First-principles data

At the r2SCAN+rVV10 level, VNaF3 in Fdd2, #43 shows a calculated band gap of 2.12 eV.
According to HSE06, YTlS2 in R-3m, #166 has a calculated band gap of 2.06 eV.
At the HSE06 level, PdSi2Se5 in Amm2 shows a calculated band gap of 1.62 eV.
According to DD-r2SCANH with spin-orbit coupling, SbOCl5 in R3, #146 has a calculated band gap of 4.56 eV.
According to GW (G0W0@HSE06), GaKH2 in Cmcm, #63 has a calculated band gap of 2.48 eV.
At the HSE06 level, Ag2NO3 in I-42m shows a calculated band gap of 2.05 eV.
According to HSE06, LiScZrO4 in Imma has a calculated band gap of 5.20 eV.
At the r²SCAN level, EuZrB2O6 in R-3c, #167 shows a calculated band gap of 0.78 eV.
According to HSE06, Ba2SrP2O8 in R3m, #160 has a calculated band gap of 7.31 eV.
According to r²SCAN, ZnCuZr in Imma, #74 has a calculated band gap of 0.00 eV.
In the lab, Ta2Zn3O8 (C2/c) shows a band gap of 4.5 eV (powder, UV-Vis diffuse reflectance). At the DD-r2SCANH with spin-orbit coupling level, Ta2Zn3O8 in C2/c, #15 shows a calculated band gap of 6.48 eV.
According to GGA-PBE, Tl3BS3 in P21/m, #11 has a calculated band gap of 1.39 eV.
According to DD-r2SCANH with spin-orbit coupling, TcSr2NaO6 in P21/c, #14 has a calculated band gap of 3.30 eV.
According to GGA-PBE, La3Sn4 in Cmcm has a calculated band gap of 0.00 eV.
According to r²SCAN, TcNbO4 in P21, #4 has a calculated band gap of 0.91 eV.
According to r2SCAN+rVV10, Ca2Rb2Cs3Cl9 in Cmc21, #36 (without spin polarization) has a calculated band gap of 5.24 eV.
At the HSE06 level, Tl4HgSeS2 in Ibam shows a calculated band gap of 0.49 eV.
At the r²SCAN level, ScKCl2F2 in P4/mmm, #123 shows a calculated band gap of 4.83 eV.
At the HSE06 level, BaAgOS in C2/m shows a calculated band gap of 2.56 eV.
Experiment gives Cu2BaS2 (Pnma) a band gap of 2.3 eV (α). According to an optimally tuned hybrid with spin-orbit coupling, alpha-Cu2BaS2 has a calculated band gap of 2.24 eV.
In the lab, P (black phosphorus (orthorhombic), Cmce) shows a band gap of 0.33 eV (4.4 K, scanning tunneling spectroscopy). According to HSE06, A7 phosphorus has a calculated band gap of 0.00 eV.
According to HSE06, Mg2TlBr6 in P-1, #2 has a calculated band gap of 1.88 eV.
According to GGA-PBE, PtFe3Ba4O12 in Im-3, #204 has a calculated band gap of 0.00 eV.
As measured, CoAl (Pm-3m) has a band gap of 0 eV (metallic, no gap). According to GGA-PBE, CoAl in P213 has a calculated band gap of 0.00 eV.
According to r²SCAN, Tl2CrTiCl6 in C2/m has a calculated band gap of 0.50 eV.
According to r²SCAN, Co8Fe14Y7 in Fm-3m, #225 has a calculated band gap of 0.00 eV.
In experiments on Ca2Pb (PbCl2 type, Pnma), the band gap is 0.46 eV. At the GW (G0W0@r2SCAN) level, Ca2Pb in Fm-3m (start: r²SCAN) shows a calculated band gap of 1.27 eV.
At the r²SCAN level, LiSb(BO3)2 in P63/m shows a calculated band gap of 4.08 eV.
According to HSE06, PtNa2H2 in I4/mmm, #139 has a calculated band gap of 0.00 eV.
At the r2SCAN+rVV10 level, Ca2Li7N in P2/m, #10 shows a calculated band gap of 0.00 eV.
At the HSE06 level, NbTeBr3 in P-1, #2 shows a calculated band gap of 1.73 eV.
At the GGA-PBE level, CuLuO2 in P63/mmc, #194 shows a calculated band gap of 2.38 eV.